1. GaSe in C2/m: HSE06+D3(BJ) calculated bandgap energy 2.11 eV; vs experiment: GaSe (phase not stated): band gap 2.13 eV (0 K)
2. Hf3S in R-3c: LDA (VWN) calculated bandgap energy 0.00 eV
3. Sc3PdN in I4/mcm, lattice parameters set to Sc3PdO values: GGA-PBEsol calculated bandgap energy 0.00 eV
4. Na2MgSnSe4 in I-4, at 1.5 GPa: HSE06 calculated bandgap energy 2.61 eV
5. Rb2Na2SeTe in P4mm, lattice parameters set to Cs2Na2SeTe values: TASK calculated bandgap energy 4.25 eV
6. Cs4TlBr5 in I4, under biaxial strain of -0.5% in the (001) plane: GGA-PBEsol calculated bandgap energy 3.81 eV
7. w-BAs, (10-10) plane strained biaxially by +1%, remaining dimensions unchanged: r²SCAN calculated bandgap energy 1.23 eV; vs experiment: unstrained BAs (cubic (zinc blende), F-43m): band gap 1.82 eV (single crystal, 300 K, UV-visible absorption)
8. NiZrF6 in Fm-3m, under biaxial strain of +0.75% in the (001) plane: HSE06 calculated bandgap energy 6.30 eV
9. Y2TiNbGe2 in P-4m2: r2SCAN+D3(BJ) calculated bandgap energy 0.00 eV
10. Li2AuSi in F-43m: optB86b-vdW calculated bandgap energy 0.00 eV
11. NaLi3Sr2S4 in Cm: HSE06 calculated bandgap energy 4.33 eV
12. BaTiP2O8 in P-3m1: HSE12 calculated bandgap energy 4.69 eV; vs experiment: BaTiP2O8 (phase not stated): band gap 3.8 eV (298 K)
13. LiPtIn2 in Fm-3m: MS2 calculated bandgap energy 0.00 eV
14. HgIn2Te3Se in Cm: r2SCAN+D3(BJ) calculated bandgap energy 0.89 eV
15. HgMg3Se3Te in P3m1, under biaxial strain of +1.2% in the (11-20) plane: HSE06 calculated bandgap energy 1.17 eV
16. Al2Ge2Se3S in Fmm2: GGA-PBEsol calculated bandgap energy 0.00 eV